formula; space group; system; functional; remark; result; experiment
RhCu4Al5; -; (110) film, about 9 Å thick ({310} on the underlying cubic axes), with Co for the outermost Cu; AM05; doubtful; largest spin moment on one atom 0.001 μB; -
Ag2Co2TeO6; C2/m; -; EV93; -; "largest spin moment on one atom 2.611 μB; median energy of the optical transitions 5.666 eV"; -
MgMoF6; C2/m; -; rVV10; -; largest spin moment on one atom 1.693 μB; -
rock-salt chromium(III) nitride; Fm-3m; (001) slab, film thickness 6.1 Å; HSE06; not the ground state; largest spin moment on one atom 2.914 μB; -
SiC2N4; Pn-3m; Mo substituting for Si, 1 in 8; r²SCAN; doubtful; largest spin moment on one atom 0.921 μB; -
TiCo2Si; -; (110) film, thickness ≈ 8 Å; SOGGA; doubtful; largest spin moment on one atom 0.142 μB; -
LaCrS3; Pnma; (001) surface, 6.5 Å film; r²SCAN; -; largest spin moment on one atom 2.955 μB; -
HfVO4; P2_1/c; (001) slab, film thickness 14.6 Å; HSE06; -; largest spin moment on one atom 1.644 μB; -
Co3NiO8; R-3m; sheet, 1L; HSE06; -; largest spin moment on one atom 1.087 μB; -
Mn3WO6; R-3; -; GGA-PBEsol; not the ground state; largest spin moment on one atom 4.363 μB; Mn3WO6 (Ni3TeO6-type, R3): ordered moment 4.2 μB (for Mn, 5 K, neutron powder diffraction)
K2IrO4; C2/m; neutral O vacancy (next to 1 Ir), 28-atom cell; HSE06; doubtful: differences from other cells or methods may come from unequal k-meshes, smearings or other settings; largest spin moment on one atom 0.802 μB; -
gadolinium digermanate; P1; -; GGA-PBEsol; -; largest spin moment on one atom 6.879 μB; -
Li2BaAs2; I4/mmm; substitutional magnesium on the lithium site, 1 in every 18 substituted; GGA-PBEsol; -; largest spin moment on one atom 0.023 μB; -
rhombohedral europium oxide fluoride; -; -; r²SCAN; -; largest spin moment on one atom 5.878 μB; -
HMnCl3; P-1; sheet, 1 layer; r²SCAN; not the ground state; largest spin moment on one atom 4.545 μB; -
CrTi3TaC5; R3m; substitutional manganese on the chromium site, 1 in every 4 substituted; GGA-PBEsol; -; largest spin moment on one atom 2.039 μB; -